First-principles data

crystal	space group	method	result	experimental value
Ti3Pd2Ni2P4	Pm, No. 6	MACE-MPA-0 (machine-learned potential)	volume per atom 14 Å³/atom	-
SnGeO3	P21/c	rev-vdW-DF2	formation energy from the elements -1.6 eV per atom	-
C3H6N8	P-1, No. 2	rVV10	volume per atom 8 Å³/atom	volume 8.57 Å³/atom (150 K, diffraction)
K4Li2AlGaP4	I222, No. 23	HSE06	electron effective mass 0.67 m0	-
NaNCO	Cmcm, No. 63	rVV10	volume per atom 14 Å³/atom	-
AgZn2AlTe4	I-42m	DSH	computed minimum vertical band gap 2.299 eV	-
C7H5Br2NO2	P-1	r2SCAN+D3(BJ)	longest Br–X distance (X = first-shell neighbor) 1.898 Å	-
Zr2Cr2AlC3	P6_3/mmc, No. 194	EV93	electronic DOS in a window of about ±0.4 eV centered on the Fermi energy 0.427 states/eV per atom; spin polarisation of the electronic states near the Fermi level 38.33 %; largest on-site spin moment 1.906 μB	-